{"formula": "wurtz-stannite AgCd₂GaS₄", "xc": "DFT-PBEsol", "volume [Å³/atom]": 23, "lab value": "volume 23.30 Å³/atom (293 K, diffraction)"}
{"formula": "GdYO4", "sg": "Cm", "xc": "DFT-PBEsol", "net magnetic moment [μB/atom]": 1.2}
{"formula": "Fe₆NbTi₅", "sg": "Immm", "xc": "SevenNet-l3i5 (machine-learned potential)", "shear modulus (Hill average) [GPa]": 49.40, "Young's modulus (Hill average) [GPa]": 136.3, "Poisson's ratio (Hill average)": 0.380, "longitudinal speed of sound in a polycrystal [km/s]": 6.024, "transverse speed of sound in a polycrystal [km/s]": 2.652, "elastic Debye temperature [K]": 377.7}
{"formula": "GaInO₃", "sg": "Cmcm", "xc": "DFT-HSE06", "theoretical smallest direct gap [eV]": 2.934, "lab value": "GaInO3 (β-Ga2O3 type, C2/m): band gap 3.3 eV (approximate)"}
{"formula": "ReCl6", "sg": "P-31m", "case": "+2% biaxial strain in the (0001) plane", "xc": "r²SCAN+rVV10", "net magnetic moment [μB/atom]": 0.1}
{"formula": "W2Mo2S2Te5Se", "sg": "Cm", "case": "+3% biaxial strain in the (001) plane, other dimensions held", "xc": "r²SCAN+D3(BJ)", "theoretical band gap [eV]": 0.5}
{"formula": "KNaRb₄Sb₂", "sg": "P-6m2", "xc": "r²SCAN+D4", "remark": "doubtful: it includes the strain energy of another functional's geometry", "formation energy [eV/atom]": -0.5}
{"formula": "CoGa₃Ni₂", "sg": "P4/mmm", "xc": "SevenNet-0 (machine-learned potential)", "shear modulus (Hill average) [GPa]": 29.71, "Young's modulus (Hill average) [GPa]": 83.87, "elastic constant C11 [GPa]": 167.4, "elastic constant C12 [GPa]": 153.6, "elastic constant C13 [GPa]": 150.4, "elastic constant C33 [GPa]": 177.7}
{"formula": "FePd₆Sb", "sg": "P4/mmm", "case": "(001) plane strained biaxially by -1.5%", "xc": "DFT-PBEsol", "net magnetic moment [μB/atom]": 0.6}
{"formula": "Ba₃NbO₉SrTa", "sg": "P3m1", "case": "(0001) plane strained biaxially by +3%", "xc": "evGW@r²SCAN", "theoretical smallest direct gap [eV]": 5.317}
{"formula": "Pb2CdO2I2", "sg": "C2/m", "xc": "vdW-DF-cx", "hole mass (harmonic mean over directions) [m_e]": 1.002, "shear modulus (Hill average) [GPa]": 18.62, "Young's modulus (Hill average) [GPa]": 48.29, "Poisson's ratio (Hill average)": 0.297}
{"formula": "InO₃Sc", "sg": "P6₃/mmc", "xc": "WC", "remark": "doubtful: it includes the strain energy of another functional's geometry", "formation energy [eV/atom]": -2.6}
{"formula": "Ag₂Al₂S₃Te", "sg": "C2", "case": "uniaxial [001] strain of -0.8%", "xc": "DFT-HSE06", "longest distance from Al to its first shell of neighbours [Å]": 2.272, "mean transverse strain [%]": 0.330}
{"formula": "Cd4Sn4Se7Te", "sg": "Pmm2", "xc": "DFT-PBEsol", "formation energy [eV/atom]": -0.3}
{"formula": "Br₂ISi", "sg": "C2/m", "case": "in the unit cell of GeIBr₂", "xc": "DFT (LDA)", "theoretical band gap [eV]": 3.3}
{"formula": "Al₅Ir₆Zn", "sg": "Cmmm", "xc": "DFT-r2SCAN", "density of states within about 0.4 eV of the Fermi level [states/eV per atom]": 0.120}
{"formula": "FeRuSnZr", "sg": "P-43m", "xc": "PBEsol+DMFT", "largest lasting moment of a d shell in the paramagnet [μB]": 0.298, "largest instantaneous moment of a d shell [μB]": 1.706, "mass enhancement of the quasiparticles": 1.585}
{"formula": "Mg2CdGeS4", "sg": "Cm", "case": "+2% biaxial strain in the (001) plane", "xc": "DFT (LDA)", "density of states within about 0.2 eV of the Fermi level [states/eV per atom]": 0.023}
{"formula": "BaSrCdP2", "sg": "Cmc21", "xc": "DFT-HSE06", "theoretical band gap [eV]": 1.6}
{"formula": "brannerite-type O₆V₂Zn", "sg": "C2/m", "case": "(010) plane strained biaxially by +3%", "xc": "DFT-PBEsol", "remark": "doubtful", "mean electron effective mass [m_e]": 1.62}
{"formula": "As₂Ba₅OSe", "sg": "P4/mmm", "xc": "SevenNet-0 (machine-learned potential)", "volume [Å³/atom]": 36}
{"formula": "BaIn₂O₆Sn", "sg": "R-3", "xc": "DFT-PBEsol", "static dielectric constant": 10}
{"formula": "Au₂Ni₃PdTa₂", "sg": "Ibam", "case": "Ibam ordering, 25% unlike pairs", "xc": "r²SCAN+rVV10", "density of states within about 0.4 eV of the Fermi level [states/eV per atom]": 0.659}
{"formula": "AgHg2AlSe4", "sg": "I-42m", "xc": "PET-OMat-S (machine-learned potential)", "shear modulus (Hill average) [GPa]": 15.85, "Young's modulus (Hill average) [GPa]": 42.62, "elastic constant C11 [GPa]": 59.43, "elastic constant C12 [GPa]": 39.96, "elastic constant C13 [GPa]": 39.36, "elastic constant C33 [GPa]": 55.26}
{"formula": "Nb₂Ni₃Si₄", "sg": "P-3m1", "xc": "DFT-HSE06", "remark": "doubtful: it includes the strain energy of another functional's geometry", "formation energy [eV/atom]": -0.3}
{"formula": "Ir3Ge7-type Mo₃Sb₇", "xc": "DFT-r2SCAN", "volume [Å³/atom]": 22}
{"formula": "Xe", "sg": "Im-3m", "case": "sheared by +3.6% between the [001] and [110] axes", "xc": "HSE06+D3", "remark": "doubtful", "hole mass (harmonic mean over directions) [m_e]": 2.006}
{"formula": "O₂Sb₂Te", "sg": "I4/mmm", "xc": "DFT-PBEsol", "formation energy [eV/atom]": -0.8}
{"formula": "PtCoO2", "sg": "R-3m", "case": "+2.25% shear strain between [1-100] and [0001]", "xc": "optB86b-vdW", "density of states within about 0.2 eV of the Fermi level [states/eV per atom]": 0.206, "mean Fermi velocity [10⁵ m/s]": 5.600}
{"formula": "O₆Pd₂SeTe", "sg": "Cm", "case": "uniaxial [010] strain of -1%", "xc": "PBE0", "theoretical smallest direct gap [eV]": 3.408}
{"formula": "GaAl2As3", "sg": "P3m1", "case": "+3.6% biaxial strain in the (0001) plane, other dimensions held", "xc": "DFT-PBEsol", "mean electron effective mass [m_e]": 0.05}
{"formula": "GeI₆Pb₂", "sg": "R-3m", "xc": "r²SCAN+rVV10", "remark": "without LO-TO splitting", "highest zone-center phonon frequency [cm-1]": 164}